DFT (r2SCAN) predicts that HfZrB2 (space group Amm2) has an average volume per atom of 13.2 Å^3/atom.

In experiments on Cs2PtI6 (Fm-3m), the volume is 40.73 Å³/atom (diffraction). BLYP gives vacancy-ordered double perovskite cesium hexaiodoplatinate an average volume per atom of 49.2 Å^3/atom.

Hartree-Fock predicts that B₅N₂As₃ (space group Imm2, #44) has an average volume per atom of 10.4 Å^3/atom.

hybrid DFT (HSE06) gives Ca₄PCl₅ (space group C2/m, #12) an average volume per atom of 28.0 Å^3/atom.

PET-MAD-S 1.6 (machine-learned potential) predicts that ZnCuSr (space group P4/nmm, #129) has an average volume per atom of 23.5 Å^3/atom.

DFT-PBEsol predicts that Nb₃LiNa₂O₆ (space group Cm, #8) has an average volume per atom of 10.5 Å^3/atom.

rVV10 gives Au₄SrP₂ (space group R-3m, #166) an average volume per atom of 21.0 Å^3/atom.

vdW-DF-cx predicts that AlTl₄Ir₄B (space group C2/m, #12) has an average volume per atom of 17.8 Å^3/atom.

PET-OMat-S (machine-learned potential) predicts that AlMoB₄ (space group P6/mmm, #191) (-0.8% uniaxial strain parallel to [1-100]) has an average volume per atom of 8.6 Å^3/atom.

PET-MAD-S 1.6 (machine-learned potential) gives Nb₂GaAlO₈ (space group Cm, #8) an average volume per atom of 12.1 Å^3/atom.

DFT (r2SCAN) gives GaAg₂BiS₄ (space group I-4, #82) an average volume per atom of 24.7 Å^3/atom.

DFT-PBEsol predicts that GaAlMg₃Se₆ (space group R3m, #160) has an average volume per atom of 24.2 Å^3/atom.

MACE-MPA-0 (machine-learned potential) gives BiLiRb₂ (space group Cmcm, #63) an average volume per atom of 41.9 Å^3/atom.

rVV10 gives PtPdTe4 (space group P21/c) an average volume per atom of 25.8 Å^3/atom.

PET-OMAD-S (machine-learned potential) gives Mg₂SSe (space group R-3m, #166) (pressurized to 2.5 GPa) an average volume per atom of 18.2 Å^3/atom.

DFT (r2SCAN) predicts that MgAs2 (space group I4122) (at 4 GPa) has an average volume per atom of 22.3 Å^3/atom.

PET-MAD-S 1.6 (machine-learned potential) gives Ca2MgGa3 (space group R-3m) an average volume per atom of 22.0 Å^3/atom.

hybrid DFT (HSE06) predicts that SrCaLa4In2N2 (space group I4/mmm) has an average volume per atom of 26.9 Å^3/atom.

When CH2ClF (P21) at ambient pressure is measured, the volume is 13.39 Å³/atom (30 K, diffraction). rVV10 predicts that HCFC-31 (space group P2₁, #4) (pressurized to 2 GPa) has an average volume per atom of 11.2 Å^3/atom.

rSCAN predicts that Sn₂Cu (space group Fm-3m, #225) has an average volume per atom of 22.2 Å^3/atom.

r2SCAN+SOC gives TaMo5 (space group P-1) an average volume per atom of 16.0 Å^3/atom.

DFT (LDA) gives ZrAuAl (space group P-6m2) an average volume per atom of 17.7 Å^3/atom.

rMS-RPBEl predicts that gamma-titanium aluminide has an average volume per atom of 16.3 Å^3/atom.

DFT (r2SCAN) predicts that Ni₅CoPtFe (space group P4/mmm, #123) has an average volume per atom of 11.4 Å^3/atom.

PET-OMAD-S+D3(BJ) (machine-learned potential) predicts that SnIn₂MgO₆ (space group R3, #146) (-0.5% uniaxial strain parallel to [1-100]) has an average volume per atom of 11.8 Å^3/atom.

DFT (r2SCAN) predicts that HgAg₂SiSTe₃ (space group Cm, #8) has an average volume per atom of 29.4 Å^3/atom.

DFT-PBEsol gives FeSi-type ruthenium monosilicide (space group P2₁3, #198) an average volume per atom of 12.9 Å^3/atom.

r2SCAN+SOC predicts that dizirconium carbide (space group P-3m1, #164) has an average volume per atom of 17.5 Å^3/atom.

DFT-PBEsol gives LuFrO₂ (space group P6₃/mmc, #194) an average volume per atom of 17.9 Å^3/atom.

In experiments on Ni (Fm-3m), the volume is 10.94 Å³/atom (293 K, diffraction). DFT-PBEsol predicts that hexagonal close-packed nickel has an average volume per atom of 10.4 Å^3/atom.

MACE-MPA-0 (machine-learned potential) predicts that Cd₃MgO₄ (space group P-43m, #215) has an average volume per atom of 15.7 Å^3/atom.

In the lab, Ca3SiO (Pnma) shows a volume of 20.98 Å³/atom (diffraction). BEEF-vdW gives Ca₃SiO (space group Imma, #74) an average volume per atom of 21.3 Å^3/atom.